{"formula": "MoGeSi(010) surface", "sg": "P2_1/m", "case": "thickness t = 6.8 Å", "xc": "LDA", "remark": "doubtful: it includes the strain energy of another functional's geometry", "surface energy γ [J/m²]": 2.28}
{"formula": "Al3Ni(010) surface", "sg": "C2/m", "case": "thickness t = 8.3 Å", "xc": "r2SCAN", "work function φ [eV]": 4.37}
{"formula": "TiHf2C3", "sg": "I4/mmm", "xc": "PBEsol", "DOS within ~0.4 eV of EF [states/eV per atom]": 0.151}
{"formula": "WSe2", "case": "atomically thin sheet", "xc": "LDA", "ionization potential (IP) [eV]": 5.35}
{"formula": "Ge2S3Se", "case": "atomically thin sheet", "xc": "PBEsol+D3(BJ)", "theoretical HOMO-LUMO gap [eV]": 0.175}
{"formula": "Hg3Zn3STe5", "sg": "P3m1", "case": "Cu substituting for Zn (site 2 of 3), 16.7% Cu", "xc": "rSCAN", "theoretical HOMO-LUMO gap [eV]": 0.000}
{"formula": "orthorhombic Ag2SO4(010) surface", "case": "thickness t = 11.3 Å", "xc": "r2SCAN", "theoretical E_gap [eV]": 1.70, "experiment": "bulk Ag2SO4 (orthorhombic, Fddd): band gap = 3.86 eV (powder, 300 K, UV-vis-NIR diffuse reflectance)"}
{"formula": "SnGeSi14", "sg": "Cm", "xc": "r2SCAN", "ρ [g/cm³]": 2.884, "average nearest-neighbour interatomic distance [Å]": 2.364, "cell length a [Å]": 25.61, "b-axis lattice constant [Å]": 3.902, "unit-cell edge length c [Å]": 6.764, "conventional unit cell angle β [°]": 95.08}
{"formula": "cubic HfSrO3", "case": "neutral v_Sr, vs. pure elements, 40 atoms/cell", "xc": "PBE", "formation enthalpy [eV]": 7.68}
{"formula": "GeSe2", "sg": "P-3m1", "xc": "PBE+D3(BJ)", "DOS within ~0.2 eV of EF [states/eV per atom]": 0.285, "⟨vF⟩ [10⁵ m/s]": 3.332}
{"formula": "SnPbTe3(11-20) surface", "sg": "R3m", "case": "thickness t = 4.3 Å", "xc": "optB88-vdW", "remark": "doubtful: it includes the strain energy of another functional's geometry", "surface energy γ [J/m²]": 0.35}
{"formula": "rock-salt ZnO", "sg": "Fm-3m", "xc": "PBEsol", "Hill-averaged shear modulus GH [GPa]": 69.16, "Young's modulus (Voigt–Reuss–Hill average) [GPa]": 184.8, "c11 [GPa]": 255.2, "c12 [GPa]": 153.3, "c44 [GPa]": 84.90, "Poisson's ratio (Voigt–Reuss–Hill average)": 0.336, "experiment": "ZnO (P63mc): Young's modulus = 127 GPa (ceramic, 298 K, extrapolated to zero porosity); ZnO (wurtzite, P63mc): shear modulus = 43 GPa (single crystal, average computed from measured stiffnesses), Poisson's ratio = 0.35 (Voigt average from measured single-crystal stiffnesses)"}
{"formula": "wurtzite InSb(11-20) surface", "case": "thickness t = 7.0 Å", "xc": "PBEsol", "surface energy γ [J/m²]": 0.43}
{"formula": "SnSeS", "sg": "Imma", "case": "(110) surface, 13.3 Å film", "xc": "PBEsol", "surface energy γ [J/m²]": 0.34}
{"formula": "SnHfS3Se", "sg": "P3m1", "case": "neutral Se_Sn, 24 atoms/cell", "xc": "rVV10", "theoretical largest Eg near the Fermi energy [eV]": 0.529, "theoretical HOMO-LUMO gap [eV]": 0.529}
{"formula": "NbTiN2", "sg": "P-6m2", "xc": "MACE-MPA-0 (machine-learned potential)", "Hill-averaged shear modulus GH [GPa]": 139.4, "Young's modulus (Voigt–Reuss–Hill average) [GPa]": 366.1, "c11 [GPa]": 590.6, "c12 [GPa]": 193.8, "c13 [GPa]": 167.9, "c33 [GPa]": 693.7}
{"formula": "Ca7Sr", "sg": "P-6m2", "xc": "LDA", "remark": "doubtful", "DOS within ~0.4 eV of EF [states/eV per atom]": 1.225}
{"formula": "HfZrS4", "sg": "P-3m1", "case": "Sb substituting for Zr, 1 in 4", "xc": "PBE+D3(BJ)", "ΔE_sub [eV]": 4.63}
{"formula": "MoSeTe", "sg": "Pmn2_1", "case": "atomically thin sheet, 1-layer", "xc": "LDA", "work function φ [eV]": 4.59}
{"formula": "CSi2(100) surface", "sg": "Imm2", "case": "thickness t = 9.7 Å", "xc": "r2SCAN", "theoretical E_gap [eV]": 0.66}
{"formula": "In2CO(11-20) surface", "sg": "R3m", "case": "thickness t = 5.5 Å", "xc": "r2SCAN", "remark": "doubtful: it includes the strain energy of another functional's geometry", "surface energy γ [J/m²]": 1.10}
{"formula": "InSb3SeTe5", "sg": "Pm", "xc": "PBE+D3(BJ)", "formation energy from the elements [eV/atom]": -0.18}
{"formula": "In2PN", "sg": "P-4m2", "xc": "MACE-MPA-0 (machine-learned potential)", "highest zone-center phonon frequency of the computed cell [1/cm]": 417.9, "mixing energy relative to InP and InN in the F-43m structure [meV per atom]": 118.0}
{"formula": "GaInNAs(11-20) surface", "sg": "R3m", "case": "thickness t = 3.8 Å", "xc": "PBE", "average nearest-neighbour interatomic distance [Å]": 2.063, "film thickness (nucleus to nucleus) [Å]": 2.882, "shortest interatomic distance [Å]": 1.868}
{"formula": "GaAl3Se2S2", "case": "atomically thin sheet", "xc": "PBE", "average nearest-neighbour interatomic distance [Å]": 2.396, "z_max − z_min of the atomic positions [Å]": 4.821, "cell length a [Å]": 3.694, "b-axis lattice constant [Å]": 6.399, "average distance from Al to its 4 nearest neighbors [Å]": 2.453, "average distance from Ga to its 4 nearest neighbors [Å]": 2.442}
{"formula": "Au5Sb", "sg": "R32", "xc": "PBEsol", "cell length a [Å]": 5.195, "unit-cell edge length c [Å]": 13.96}
{"formula": "2H-SiGe(10-10) surface", "case": "13.5-Å-thick slab passivated with hydrogen", "xc": "PBEsol", "ionization potential (IP) [eV]": 4.31}
{"formula": "Al2AsSb(11-20) surface", "sg": "R3m", "case": "thickness t = 6.3 Å", "xc": "PBEsol", "ionization potential (IP) [eV]": 4.99}
{"formula": "Pd2GeSi(010) surface", "sg": "Pmn2_1", "case": "thickness t = 11.6 Å", "xc": "r2SCAN", "DOS within ~0.2 eV of EF [states/eV per atom]": 0.461}
{"formula": "Ge2InSbTe5", "sg": "P3m1", "case": "neutral Ge vacancy (site 2 of 2), 36-atom cell", "xc": "rVV10", "remark": "doubtful: the average over energy may be far from the value at the Fermi level itself, and can even change the other way", "DOS within ~0.4 eV of EF [states/eV per atom]": 0.404}
{"formula": "SnCuO2", "sg": "P4mm", "case": "sheet, 2 layers", "xc": "PBE+D3(BJ)", "remark": "doubtful", "work function φ [eV]": 4.97}
{"formula": "BiSb3Te6", "sg": "Pm", "xc": "LDA", "remark": "doubtful: it includes the strain energy of another functional's geometry", "formation energy from the elements [eV/atom]": -0.14}